rock-salt NbC (Fm3̄m, no. 225) was studied in LDA, where its volume equals 10.8 A^3/atom. Experimentally, it has a volume of 11.16 Å³/atom (diffraction).
The (11-20) surface of SnGeSeTe (R3m) (8.3 Å film) was studied in PBE, where its E_vac − E_CBM equals 4.01 eV.
A freestanding sheet of Bi2 Te3 (R3̄m, no. 166) (1L nanosheet) was studied in HSE06@PBE, where its calculated Eg equals 1.50 eV. In experiments on Bi2 Te3 (R-3m), the band gap is 0.1 eV (film, 2 layers, Scanning tunnelling spectroscopy).
A sheet of Ge2AsP (Cm) (1 layer) was studied in PBE0@PBE (remark: doubtful), where its ionization potential equals 5.93 eV.
Within PBE+D4, the In(Te) (q = 0) defect (next to 3 Ga) in a sheet of Ga1 In1 Te2 (36 atoms per supercell) (remark: doubtful) is found to have a WF of 4.62 eV.
Within PBE, the (11-20) surface of MoSiC2 (R3m) (6.2 Å film) is found to have a WF of 4.55 eV.
A (112̄0) slab of Cl1 Mg2 P1 (P6̄m2, no. 187) (11.2 Å thick) was studied in HSE06@PBE, where its calculated smallest valence-to-conduction band gap at the same k-point equals 2.470 eV.
A (101) thin film of Ga1 Mn1 (film thickness ~9 Å, {111}-oriented with respect to the parent cubic axes, Sn in place of the outermost Ga) was studied in PBE, where its total magnetic moment per atom equals 1.30 μB per atom.